First-principles data

HSE gives PbTi2SnO6 (space group P4/mmm, No. 123) (under 6 GPa pressure) a calculated band gap of 2.2 eV. PW91 gives TiRuSi (space group Pnma, No. 62) a density of states within about 0.4 eV of the Fermi level of 0.609 states/eV per atom. PBE+D4 predicts that ordered Zn0.5Cd0.5Se0.5Te0.5 (space group Pmm2, No. 25) (uniaxial strain ε = -1% along [010]) has a calculated band gap of 0.6 eV. GGA-PBEsol predicts that BaPbTi2S6 (space group P4/mmm) has a volume of 21 Å³/atom. GGA-PBEsol gives C15 Au2Na a density of states within about 0.2 eV of the Fermi level of 0.227 states/eV per atom, a shear modulus (Hill average) of 31.53 GPa, a Young's modulus (Hill average) of 84.46 GPa, an elastic constant C11 of 118.1 GPa, an elastic constant C12 of 72.48 GPa and an elastic constant C44 of 39.15 GPa. LDA gives Ga2AlSb3 (space group Imm2) a volume of 28 Å³/atom. GW (G0W0 from PBE) gives ZrSnO4 (space group I-4m2) a calculated smallest direct gap of 5.141 eV. GGA-PBE predicts that Pb2BiVO6 (space group P4/mmm, No. 123) (remark: not the ground state) has a density of states within about 0.2 eV of the Fermi level of 0.100 states/eV per atom, a spin polarisation near the Fermi level of 46.69 % and a largest spin moment on one atom of 1.139 μB. optB88-vdW gives SiSn (space group P63mc) (+1% biaxial strain in the (0001) plane, other dimensions held) a lowest optical phonon at the zone centre (negative if imaginary) of 43.74 cm⁻¹. rev-vdW-DF2 gives SnO (tin(II) oxide) (space group Fm-3m, No. 225) a volume of 17 Å³/atom. As measured, SnO (P4/nmm) has a volume of 18.13 Å³/atom (296 K, diffraction). GLLB-SC gives In2O3 (indium sesquioxide) (space group C2/m, No. 12) a calculated band gap of 2.7 eV. When In2O3 (bixbyite) is measured, the band gap is 2.7 eV (approximate, at zone centre, ARPES). LDA gives rock-salt InN (space group Fm-3m) (remark: doubtful: the gap is so narrow that the bands may be crossed or inverted) a calculated smallest direct gap of 0.895 eV. Experimentally, InN (P63mc) has a band gap of 0.69 eV. HSE06@PBE predicts that ordered Ge0.5Si0.5O2 (space group P63, No. 173) has a calculated band gap of 6.3 eV. PET-OMat-S+D3(BJ) (machine-learned potential) gives HfSn3S8 (space group R-3m, No. 166) a volume of 23 Å³/atom. LAK predicts that MgCuP (space group Pnma, No. 62) (sheared by +4.5% between the [100] and [001] axes) has a calculated band gap of 0.3 eV. vdW-DF-cx predicts that Ag3Cu5O4 (space group Cm, No. 8) (+3% equibiaxial strain in (001), other strain components zero) (remark: doubtful: the gap is so narrow that the bands may be inverted) has a mean electron mass of 0.89 m_e.